MgCu2SiS4 [Pmn21], (010) in-plane biaxial strain of -3.6% by sX-LDA → theoretical bandgap energy 3.04 eV; vs measured: unstrained MgCu2SiS4 (Pmn21): optical gap = 3.2 eV (at an unstated temperature, by diffuse reflectance)
KHO [Cmc21] by DFT-HSE06 → theoretical bandgap energy 5.60 eV
Nb2OsNiSn2 [I-42d] by r²SCAN+rVV10 → theoretical bandgap energy 0.36 eV
BiSeBr [P21/m], +1.12% shear deformation between [010] and [100] by rVV10 → theoretical bandgap energy 1.09 eV; vs measured: unstrained BiSeBr (Pnma): optical gap = 1.54 eV (light polarised E perpendicular to c)
Ta2Cu [I4/mcm] by HSE12 → theoretical bandgap energy 0.00 eV
MnP-type NiGe, uniaxial [001] strain of -1% by DFT-HSE06 → theoretical bandgap energy 0.00 eV
MgTiRhIn [F-43m] by SCAN → theoretical bandgap energy 0.64 eV
Na2ZrCl6 [I4/m] by DFT-HSE06 → theoretical bandgap energy 4.86 eV
Cs3Cu3As2 [R-3m] by r²SCAN+rVV10 → theoretical bandgap energy 1.46 eV
HgZnSn2Sb4 [I-4], +4.5% shear deformation between [110] and [001] by r²SCAN+D3(BJ)-ATM → theoretical bandgap energy 0.00 eV
Sc3Pd2Au [P4/mmm] by PBEsol+DMFT → theoretical bandgap energy 0.00 eV
La3Te2S [C2/m] by DFT-r2SCAN → theoretical bandgap energy 0.00 eV
Ba2Zn2SiPb [P-6m2], +0.75% shear strain between [1-100] and [11-20] by DFT-HSE06 → theoretical bandgap energy 0.00 eV
MgZn3O4 [P-43m], at 4 GPa by GLLB-SC → theoretical bandgap energy 3.32 eV; vs measured: MgZn3O4 (alloy, P63mc): band gap = 3.83 eV (film, optical absorption)
Mg2SiGeAs4 [I-4] by DFT-HSE06 → theoretical bandgap energy 1.86 eV
KAg2YCl6 [R-3] by GW (G0W0@HSE06) → theoretical bandgap energy 5.94 eV